Within DFT-r2SCAN, CaRh2P2 (P3_221, no. 154) is found to have an average Bader charge of Ca of 1.46 e, an average Bader charge of Rh of -0.34 e and an average Bader charge of P of -0.38 e.
Na2Au (I4/mcm, no. 140) was studied in DFT-r2SCAN, where its volume equals 24.9 Å3/atom. In the lab, it shows a volume of 25.31 Å³/atom (diffraction).
Within r²SCAN+rVV10 shifted to the HSE06 gap, gallium(II) sulfide (R3m, no. 160) is found to have a calculated absorption onset relative to the band gap of 0.58 eV, a photon energy at which the direct absorption coefficient reaches 10 μm⁻¹ of 3.98 eV, an α at 589 nm (direct transitions only) of 0.00 per μm and an ideal PCE at 0.5 μm absorber thickness (direct transitions only) of 4.5 %.
CoRhGaAl (F-43m, no. 216) was studied in DFT-r2SCAN, where its ε2 at 0.5 eV excluding the intraband (Drude) term equals 21, its ε2 at 0.75 eV excluding the intraband (Drude) term equals 14, its ε2 at 1 eV excluding the intraband (Drude) term equals 17, its ε2 at 1.25 eV excluding the intraband (Drude) term equals 19, its ε2 at 1.5 eV excluding the intraband (Drude) term equals 22 and its ε2 at 2 eV excluding the intraband (Drude) term equals 17.
Within r²SCAN+rVV10, Cs4ThSe4 (C2/m) is found to have a Cs 5p orbital occupancy per atom of 5.9, an occupied Cs 5p band centre relative to the VBM of -8.35 eV, a Th 6d orbital occupancy per atom of 2.2, a Th 5f orbital occupancy per atom of 0.6, an occupied Th 5f band centre relative to the VBM of -0.56 eV and a Se 4p orbital occupancy per atom of 5.0.
Within r²SCAN+rVV10 shifted to the HSE06 gap, W2MoTe2Se4 (P3m1, no. 156) is found to have a calculated absorption onset relative to the band gap of 0.70 eV, a photon energy at which the direct absorption coefficient reaches 10 μm⁻¹ of 1.70 eV, an α at 589 nm (direct transitions only) of 17 per μm and an ideal PCE at 0.5 μm absorber thickness (direct transitions only) of 14.7 %.
Within DFT-r2SCAN, Zr4PdPt3 (Pm, no. 6) is found to have a calculated energy gap including spin-orbit interaction of 0.00 eV.
Within r²SCAN+U+rVV10, RbTlCo2Br8 (P-1) is found to have a magnetic moment per atom of 0.00 Bohr magnetons per atom.
Within DFT-r2SCAN, TbRu2CP (Cmcm) is found to have a real part ε1 of the complex permittivity for 633 nm light of 5.6 and an imaginary part of the dielectric constant at a wavelength of 633 nm of 18.
Cs2BiPuO6 (Fm-3m) was studied in r²SCAN+U, where its Cs 5p orbital occupancy per atom equals 5.9, its occupied Cs 5p band centre relative to the VBM equals -6.21 eV, its Bi 6s orbital occupancy per atom equals 1.8, its occupied Bi 6s band centre relative to the VBM equals -8.63 eV, its Bi 6p orbital occupancy per atom equals 1.3 and its occupied Bi 6p band centre relative to the VBM equals -3.60 eV.
Within r²SCAN+rVV10, C17H16AgClN2 (P-1, no. 2) is found to have an electron effective mass for density of states calculations of 1.9 m_e, an effective DOS Nc (T = 300 K) of 6.3e+19 per cm³, a spacing of the two lowest CBs of 0.18 eV, a hole effective mass of 34 m_e, a DOS effective mass m*_DOS (holes) of 12 m_e and an effective density of states in the valence band at 300 K of 1e+21 per cm³.
C14H11KO4 (C2/c, no. 15) was studied in r²SCAN+rVV10, where its electron effective mass along b equals 2.6 m_e, its effective electron mass along c* equals 6.0 m_e and its a-axis electron effective mass equals 24 m_e.
Within DFT-r2SCAN, the 119Sn Mössbauer spectrum of Ca2Au4Zn3Sn (P-4m2) is found to have an isomeric shift of Sn referred to CaSnO3 or SnO2 of 1.85 mm/s, a Mössbauer quadrupole splitting of tin of 0.55 mm/s, an EFG tensor eigenvalue Vzz for Sn of -6.59 ×10²¹ V/m² and an asymmetry parameter of the electric field gradient at Sn of 0.00.
Within DFT-HSE06, PtI2Cl2 (Cmmm, no. 65) is found to have a calculated minimum direct band gap of 1.39 eV, a calculated energy gap including spin-orbit interaction of 1.18 eV and a calculated min. direct gap (incl. SOC) of 1.29 eV.
Pd3AuTe6 (R3, no. 146) was studied in r²SCAN+rVV10, where its reflectance at a wavelength of 450 nm equals 63 %, its reflectance at a wavelength of 550 nm equals 65 %, its reflectance at a wavelength of 633 nm equals 61 % and its reflectance at a wavelength of 650 nm equals 61 %.
NaOsO2F2 (P21/c) was studied in DFT-r2SCAN, where its cohesive energy including spin-orbit coupling equals 4.69 eV atom⁻¹.
Within DFT-r2SCAN, Y2ZrZn (P4/mmm, no. 123) (remark: With all its spins parallel, the crystal lies 27 meV per spin above this order in r2SCAN, which is far less than in the model. So its spins don't follow the model, and none of these values can be relied on) is found to have an average spin moment per Zr atom including induced moments of 0.96 μ_B.
Within DFT-r2SCAN, Hf2Pd9Cu (P4/mmm, no. 123) is found to have a 400–700 nm absorption cross section per volume of a sphere in water in the small-particle limit of 9.6 μm²/μm³ and a 700–1350 nm absorption cross section per volume of a sphere in water in the small-particle limit of 5.3 μm²/μm³.
TlCoTc2O8 (C2/m, no. 12) was studied in r²SCAN+U, where its Tc 4d orbital occupancy per atom equals 4.3, its DOS-weighted average of E − EF over occupied Tc 4d states equals -7.21 eV, its O 2p orbital occupancy per atom equals 4.7 and its DOS-weighted average of E − EF over occupied O 2p states equals -5.31 eV.
Within r²SCAN+rVV10, Cs2RuBr2F4 (Fmmm, no. 69) is found to have a largest on-site spin moment (sphere-integrated) of 1.16 μ_B.
Within DFT-r2SCAN, HfFe2P2 (I4/mmm) is found to have a ⟨V_Bader⟩(Hf) of 12.7 Å3, a ⟨V_Bader⟩(Fe) of 10.4 Å3 and a ⟨V_Bader⟩(P) of 14.3 Å3.
Within DFT-r2SCAN, VPdAu2 (P2_1/m, no. 11) is found to have an intraband plasma frequency of 2.28 eV, a Fermi velocity vF (rms) of 2.53 ×10⁵ m/s, a bulk resistivity × electron mean free path of 26.1 ×10⁻¹⁶ Ω m², a minimum plasma energy ħω_p of 1.98 eV, a largest intraband plasma frequency of 2.56 eV and a ρ × λ (best axis) of 21.5 ×10⁻¹⁶ Ω m².
Within DFT-r2SCAN, La2LuS3 (P-3m1, no. 164) is found to have a shortest Lu–S distance of 2.72 Å and a shortest La–S distance of 2.90 Å.
La2Ru3Ir (R-3m, no. 166) was studied in DFT-r2SCAN, where its DOS at the Fermi level (SOC included) equals 0.96 per eV per atom and its cohesive energy including spin-orbit coupling equals 5.70 eV atom⁻¹.
Within DFT-r2SCAN, Sr4AgSn3 (Pmm2, no. 25) is found to have a DOS at the Fermi level (SOC included) of 0.41 per eV per atom.
Within DFT-r2SCAN, Mn3Ni4Ge4 (Immm) is found to have a Ge 4p orbital occupancy per atom of 3.3 and a DOS-weighted average of E − EF over occupied Ge 4p states of -4.09 eV.
RbF·2H2O (Pmc2_1, no. 26) was studied in r²SCAN+rVV10, where its calculated band gap Eg equals 5.71 eV.
Ti2V3Mn (R-3m, no. 166) was studied in DFT-r2SCAN, where its electronic density of states at the Fermi level N(EF) equals 1.15 per eV per atom.
Within DFT-r2SCAN, Ba4Cu2Si21 (Ama2, no. 40) is found to have a ⟨V_Bader⟩(Ba) of 25.6 Å3, a ⟨V_Bader⟩(Cu) of 16.8 Å3 and a ⟨V_Bader⟩(Si) of 19.9 Å3.
LiBePO4 (R3) was studied in r²SCAN shifted to the HSE06 gap, where its real part of the refractive index at 589 nm with the electric field perpendicular to c equals 1.58 and its refractive index for 589 nm light polarised parallel to the c-axis equals 1.59.
Within DFT-r2SCAN, TaNi6In (P4/mmm, no. 123) is found to have a spectral width of the hyperbolic regime of 0.00 eV and an interband ε2 averaged over 800–2500 nm of 51.
193Ir Mössbauer spectroscopy of ordered Zr0.5Ti0.5Ir (P4/mmm, no. 123) was studied in DFT-r2SCAN, where its chemical isomer shift of Ir relative to iridium metal equals 1.19 mm/s.